- La2YCu3O6 (space group #12), with the lattice vectors of YIn2Cu3O6: PBE+U calculated energy gap 2.93 eV
- MgLaYO4 (space group #107): DFT-r2SCAN electron effective mass 0.54 m_0
- ordered MnS0.5Se0.5 (space group #156), -0.8% equibiaxial strain in (10-10): PET-OMat-S (machine-learned potential) (remark: not the ground state) mean atomic volume 24.1 A^3/atom
- Mn7Ni6Ga13 (space group #166): DFT-PBE formation energy -0.18 eV/atom
- YScAlInN4 (space group #8), uniaxially strained by +2.4% along [001], zero transverse strain: DFT-r2SCAN calculated minimum direct band gap 2.046 eV
- CoPt3Cu3 (space group #44), +2.25% equibiaxial strain in (001): DFT-PBEsol DOS near E_F (about ±0.2 eV) 1.198 states/eV per atom, spin polarization near E_F -42.72 %, maximum atom-resolved spin moment 1.758 μ_B, energy relative to the unstrained structure 10.21 meV/atom, average in-plane stress (tensile positive) 5.842 GPa
- B2 YRh, pressure: 2 GPa: SevenNet-l3i5 (machine-learned potential) (remark: without LO-TO splitting) highest optical phonon frequency at Γ 131 cm-1
- MgAl (space group #166): WC calculated energy gap 0.00 eV; vs experiment: MgAl (phase not stated): band gap 0 eV (metallic, no gap)
- Cd2NbVO7 (space group Ima2): PBE+U net magnetic moment μ 0.00 μB per atom
- VSnTe4 (space group #10): rVV10 (remark: not the ground state) crystal density 6.239 g/cc, average nearest-neighbor distance 2.786 Å, a 6.235 Å, cell length b 3.870 Å, c 7.529 Å, β (conventional cell) 94.95 °
- AlBP2 (space group P3m1): PET-OMat-S (machine-learned potential) formation energy -0.22 eV/atom
- YFeGa (space group Pnma): DFT-PBE maximum atom-resolved spin moment 2.160 μ_B
- CuAsCl4 (space group #12), with the lattice vectors of CuSbCl4: PBE+D3(BJ) average nearest-neighbor distance 2.514 Å, mean As-site bond distance (CN = 6) 2.541 Å
- AlB3N3P (space group P3m1): PBE+D3(BJ) a 2.569 Å, c 11.55 Å, crystal density 3.332 g/cc, average nearest-neighbor distance 1.676 Å, minimum first-shell coordination distance d_min of B 1.561 Å, largest B–ligand distance in the first coordination shell 1.610 Å
- MgPbO2 (space group #38), -1.5% (010) biaxial strain, out-of-plane dimension fixed: DFT-PBEsol average nearest-neighbor distance 2.134 Å, minimum first-shell coordination distance d_min of O 1.992 Å, largest O–ligand distance in the first coordination shell 2.177 Å
- HfGeSi2O8 (space group #47): DFT-PBE m_h* (harmonic average over directions) 1.826 m_0
- AlN, uniaxially strained by +2% along [0001], zero transverse strain: GW (G₀W₀@PBEsol) calculated energy gap 5.64 eV; vs experiment: unstrained AlN (hexagonal, P63mc): band gap 6.0 eV
- SnHfMoSe6 (space group #156): rev-vdW-DF2 crystal density 6.760 g/cc, average nearest-neighbor distance 2.653 Å, a 3.664 Å, c 18.32 Å, mean Hf-site bond distance (CN = 6) 2.661 Å
- ordered Ba0.5Sr0.5ZrO3 (space group #160): rigid-ion Morse (force field) (remark: doubtful) frequency of the lowest Γ-point optical mode (negative values denote imaginary frequencies) -68.05 cm-1
- Na2FeGaF7 (space group Imma): DFT-r2SCAN net magnetic moment μ 0.00 μB per atom
- MgO, +1.2% equibiaxial strain in (001): DFT-PBE mean atomic volume 9.7 A^3/atom; vs experiment: unstrained MgO (Fm-3m): volume 9.44 Å³/atom (diffraction)
- AlIn3N2As2 (space group Pm), -0.75% uniaxial strain along [100]: PET-OMat-S (machine-learned potential) mean atomic volume 19.6 A^3/atom
- RuCoIrSi6 (space group #156): PET-OMat-S (machine-learned potential) bulk modulus K 165 GPa
- Gd3Pd7BC (space group #194): PBE+U net magnetic moment μ 1.82 μB per atom